| Compound | Symmetry | System | Theory | Calculated smallest direct gap [eV] | expt. |
|---|---|---|---|---|---|
| Se6 Sn1 Ti1 Zr1 | P3m1 | +1.5% strain along the [0001] axis, no transverse cell relaxation | r²SCAN+D3(BJ) | 0.438 | - |
| SnSiO4 | Cmmm | +1% biaxial strain in the (010) plane | HSE06 | 3.837 | - |
| carbon (C) | Fd-3m | - | HSE06 | 7.005 | smallest direct gap = 7.3 eV (diamond) |
| Cd1 Mg2 O4 Zn1 | P3m1 | - | HSE06 | 2.449 | - |
| delafossite copper gallium oxide | - | - | BEEF-vdW | 1.501 | CuGaO2 (Pna21): band gap = 1.47 eV (powder, diffuse reflectance absorption edge) |
| Cd1 Cl6 Na2 Pb1 | R3 | +1.5% [1-100] uniaxial strain | HSE12 | 5.138 | - |
| Be1 Cd1 Se4 Zn2 | Pmm2 | - | HSE06 | 2.438 | - |
| As1 Ba1 Be1 H1 | P3m1 | - | PBEsol+D3(BJ) | 2.125 | - |
| Al2 As2 In1 P1 | I-4m2 | at 1 GPa | HSE06 | 2.073 | - |
| Cl2 F1 La1 | C2/c | at the lattice parameters of TbFCl2 | TASK | 6.153 | - |
| Cu2 Mg1 S4 Si1 | Pmn21 | - | rev-vdW-DF2 | 1.719 | band gap = 3.2 eV (orthorhombic) |
| S1 Se3 Zn4 | I-42m | - | DD-r²SCANH | 3.034 | - |
| Al1 K1 O4 Si1 | I-4 | under biaxial strain of +1.2% in the (110) plane | PBEsol | 4.639 | - |
| Ca1 Cd1 O2 | P4/mmm | - | HSE12 | 3.224 | Cd0.5Ca0.5O (alloy, Fm-3m): optical gap = 2.83 eV |
| strontium orthogermanate (Sr2GeO4) | I4/mmm | - | PBEsol | 3.241 | - |
| Al1 B2 Ga2 Sb5 | Cm | - | r²SCAN | 0.408 | - |
| In2 N4 Sc1 Y1 | P2/m | - | PBEsol | 2.079 | - |
| Ga2AlNP2 | Imm2 | at 8 GPa | r²SCANh | 1.353 | - |
| Ca1 H1 N1 | I4mm | at the lattice parameters of SrHN | DD-RSH-CAM | 3.371 | - |
| Ag2 Ge1 Hg1 Te4 | I-4 | - | HISS | 0.955 | - |
| Sr2Bi2O2S3 | C2/m | - | TASK | 2.573 | - |
| SnO2 | Ima2 | - | HSE06 | 4.185 | SnO2 (rutile, P42/mnm): band gap = 3.8 eV (powder, UV-vis-NIR diffuse reflectance) |
| Ag1 Cs1 Rb1 Sb1 | Ama2 | - | evGW@r²SCAN | 2.364 | - |
| Al1 H6 Na1 Sr1 | F-43m | - | HSE06 | 3.624 | - |